DFT results

CaCd$_{4}$O$_{5}$ in I4/m / r²SCAN / volume per atom 13.2 Å^3/atom
NiZrSnO$_{6}$ in P6$_{3}$22 / r2SCAN+U+rVV10 / maximum local magnetic moment 1.46 μB / μ_0M_s 0.00 T
Ba5CuC2O2 in C2/m / r²SCAN / E$_{f}$ -1.09 eV per atom
WScGe2 in P21/m / r²SCAN / magnetic moment per atom 0.00 μ_B/atom
MoO in P-3m1 / r²SCAN / D$_{calc}$ 7.19 g/cc / cohesive energy (E$_{coh}$) 5.61 eV per atom / Fermi-level density of states 0.213 per eV per atom
ScSbS3 in C2/m / r2SCAN+rVV10 / magnetic moment per atom 0.00 μ_B/atom
BaSrZrO$_{4}$ in P$\bar{1}$ / r²SCAN / magnetic moment per atom 0.00 μ_B/atom
Cs$_{3}$MnI$_{6}$ in P2$_{1}$/c / r2SCAN+U+rVV10 / volume per atom 47.1 Å^3/atom
GeW$_{2}$O$_{6}$ in P2$_{1}$/c / r2SCAN+rVV10 / calculated min. direct gap 0.67 eV
NaYbScS$_{3}$ in C2/m / HSE06 / volume per atom 20.9 Å^3/atom
orthorhombic cobalt diselenide in Pnnm, double counting: fixed, bands: r2scan, kelvin: 600 / r2SCAN+DMFT at 600 K with a fixed double counting, paramagnetic / band gap of the paramagnetic state from DMFT 0.0 eV / largest dynamically screened local magnetic moment along a single axis in the paramagnetic phase (DMFT) 0.71 μB / largest DMFT instantaneous local moment m$_{inst}$ along the spin quantisation axis 1.48 μB; vs observed: CoSe2 (Pa-3): band gap 0 eV (a metal, no gap)
chromium nitride in F$\bar{4}$3m, double counting: fixed, bands: pbesol, kelvin: 600 / PBEsol+DMFT at 600 K with a fixed double counting, paramagnetic / band gap of the paramagnetic state from DMFT 0.0 eV / largest dynamically screened local magnetic moment along a single axis in the paramagnetic phase (DMFT) 1.75 μB / largest DMFT instantaneous local moment m$_{inst}$ along the spin quantisation axis 2.44 μB